First-principles data

## CsPbCl2Br (P4/mbm), (101) surface, 9.4 Å film
HSE06 hybrid DFT results
E_vac − E_VBM: 6.4 eV

## MgYPt₂ (110) surface (P4/mmm), 7.3 Å thick
HSE06 hybrid DFT results
calculated energy band gap: 0.0 eV

## Mg3MoO6 (R-3), neutral Mg interstitial, 40-atom cell, from the pure elements
DFT (PBEsol) results
E_f: -0.4 eV

## Li4BaAs2 (R-3m), (11-20) surface, 11.1 Å film
HSE06 hybrid DFT results
average nearest-neighbor distance: 2.634 angstrom
distance between the top and bottom atomic planes of the slab: 8.949 angstrom
minimum interatomic distance: 2.422 angstrom

## W2MoSi5C8 (R3m)
SOGGA results
remark: doubtful: it includes the strain energy of another functional's geometry
ΔHf: 0.2 eV/atom

## Ba₆GaBi₂ (P-62m)
r2SCAN meta-GGA results
ρ_calc: 5.550 g cm⁻³
average nearest-neighbor distance: 3.623 angstrom
length of lattice vector a: 9.251 angstrom
c: 5.295 angstrom
average distance between Bi and its 9 nearest neighbours: 3.736 angstrom

## Ti₂Ru₃RhAl₂ (Pmm2), W dopant on a Ru site (WRu) (next to 2 Al, 2 Rh, 4 Ru and 6 Ti), on 1 of 12 sublattice sites
HSE06 hybrid DFT results
remark: doubtful: the cell isn't fully relaxed
electronic DOS in a window of about ±0.4 eV centered on the Fermi energy: 0.349 states/eV per atom

## Cd₄Pt₄SiGe₃ (Pm)
OFR2 results
electronic DOS in a window of about ±0.4 eV centered on the Fermi energy: 0.327 states/eV per atom

## Ga₃AlP₃Sb (R3m), neutral Sb vacancy (VSb), supercell of 32 atoms
HSE06 hybrid DFT results
remark: doubtful: the moment doesn't fit the electron count, so bands are partly filled on this k-mesh
calculated HOMO-LUMO energy gap ΔEHL: 0.000 eV
cell spin magnetic moment: 0.500 Bohr magnetons
highest spin moment of any atom: 0.113 Bohr magnetons

## NpPt (010) surface (Cmcm), 20.6 Å thick
PET-OMat-S (machine-learned potential) results
surface energy per unit area: 0.9 J m-2

## Mg2NbPd3 (P4/mmm), (101) surface, 5.6 Å film
DFT (PBEsol) results
electronic DOS in a window of about ±0.2 eV centered on the Fermi energy: 0.587 states/eV per atom

## wurtzite GaP (11-20) surface (P6₃mc), 5.7 Å thick
PET-OMAD-S+D3(BJ) (machine-learned potential) results
surface energy per unit area: 1.1 J m-2
measured: GaP (zinc-blende, F-43m): surface energy = 1.9 J/m² ((110) face)

## CaZn₃Al (100) surface (I4mm), 8.3 Å thick
DFT-LDA results
remark: doubtful: it includes the strain energy of another functional's geometry
surface energy per unit area: 1.1 J m-2

## OsTe₂ (Pnnm)
N12 results
volume: 22 Å^3/atom
measured: OsTe2 (Pa-3): volume = 21.81 Å³/atom (diffraction)

## NbCoAl (100) surface (Pnma), 6.0 Å thick
DFT (PBEsol) results
surface energy per unit area: 2.6 J m-2

## InGa₄N₅ (Imm2), O dopant on a N site (ON) (next to 2 Ga and 2 In), on 1 of 15 sublattice sites
r2SCAN+D3(BJ)-ATM results
remark: doubtful: it includes the strain energy of another functional's geometry
substitution energy: -1.5 eV

## LiAgC₂ (11-20) surface (P-6m2), 5.6 Å thick
HLE16 results
E_vac − E_VBM: 7.0 eV

## ZrTiN₂ (P-3m1), neutral Ti vacancy (VTi), supercell of 32 atoms
r2SCAN meta-GGA results
electronic DOS in a window of about ±0.4 eV centered on the Fermi energy: 0.316 states/eV per atom

## In₃Ga₃AlSb₇ (P1), neutral Al on the In site (AlIn) (site 1 of 3), supercell of 28 atoms
MS-PBEl results
calculated HOMO-LUMO energy gap ΔEHL: 0.142 eV

## Au₅Al, (10-10)-cut slab, t_film ≈ 13 Å, surface ∥ parent {11-20}_hex, Hg replacing the outermost Au
DFT (PBEsol) results
average nearest-neighbor distance: 2.731 angstrom
vertical height h between the lowest and highest atoms: 12.26 angstrom
shortest interatomic distance between a substituted site and the remainder of the film: 2.819 angstrom

## NaBi₂NbO₆ (P2₁/c)
MACE-MPA-0 (machine-learned potential) results
ΔHf: -2.0 eV/atom

## Ge₁₁Si (P1), neutral Ge self-interstitial (Geᵢ), 36-atom supercell, Ge-rich conditions
DFT (PBEsol) results
remark: doubtful
E_f: 3.3 eV

## Cu2Ti3CrS8 (R-3m)
r2SCAN+rVV10 results
remark: not the ground state
electronic DOS in a window of about ±0.4 eV centered on the Fermi energy: 0.367 states/eV per atom
highest spin moment of any atom: 2.784 Bohr magnetons

## SrCaSi (F-43m), (110) surface, 5.2 Å film
HSE12s results
calculated minimum direct band gap: 0.808 eV